First-principles data

compound & symmetry & case & observed & functional & remark & result \\
\hline
ordered MgVI$_{1.5}$Br$_{2.5}$ & Cm, No. 8 & - & - & PBEsol+SOC & not the ground state & largest atomic spin magnetic moment 2.609 μ_B; largest single-atom μ$_{orb}$ (magnitude) 0.007 μ_B \\
Mg$_{4}$MnSe$_{2}$Te$_{3}$ & Imm2, No. 44 & - & - & HISS & not the ground state & largest atomic spin magnetic moment 4.702 μ_B \\
NaLaVO4 & P4/nmm & -2.25% uniaxial strain along [001], other dimensions held & - & DFT (r2SCAN) & not the ground state & largest atomic spin magnetic moment 0.762 μ_B; elastic strain energy 3.379 meV/atom; σ (uniaxial, tension positive) -3.862 GPa \\
Mg$_{3}$Mn$_{3}$Se$_{4}$Te$_{2}$ & P3m1, No. 156 & on the lattice of Mg3Zn3Se4Te2 & - & hybrid DFT (HSE06) & - & largest atomic spin magnetic moment 4.525 μ_B \\
wolframite-type NiMoO4 & P2/c & -2% biaxial strain in the (010) plane & unstrained NiMoO4 (C2/m): ordered moment 1.45 μB (for Ni, 1.5 K, neutron powder diffraction) & PBEsol+SOC & not the ground state & largest atomic spin magnetic moment 1.503 μ_B; largest single-atom μ$_{orb}$ (magnitude) 0.147 μ_B \\
NiO & R$\bar{3}$m, No. 166 & - & ordered moment 2 μB (rhombohedral, for Ni, neutron diffraction) & LDA+U & - & largest atomic spin magnetic moment 1.670 μ_B \\
VPb2Br6 & C2/m & on the lattice of VPb2I6 & - & hybrid DFT (HSE06) & - & largest atomic spin magnetic moment 2.696 μ_B \\
ErSF & P4/nmm, No. 129 & - & - & PBEsol+U & not the ground state & largest atomic spin magnetic moment 2.955 μ_B \\
MnSe & Cmc2$_{1}$, No. 36 & - & - & optB88-vdW+U+SOC & - & largest atomic spin magnetic moment 4.436 μ_B; largest single-atom μ$_{orb}$ (magnitude) 0.010 μ_B \\
ZrVBr$_{6}$ & P$\bar{3}$1m, No. 162 & - & - & r2SCAN+D3(BJ) & - & largest atomic spin magnetic moment 2.513 μ_B \\
MnHfO$_{3}$ & R$\bar{3}$, No. 148 & - & - & vdW-DF2 & - & largest atomic spin magnetic moment 4.521 μ_B \\
Na$_{2}$InRhCl$_{6}$ & R3, No. 146 & - & - & hybrid DFT (HSE06) & - & largest atomic spin magnetic moment 1.719 μ_B \\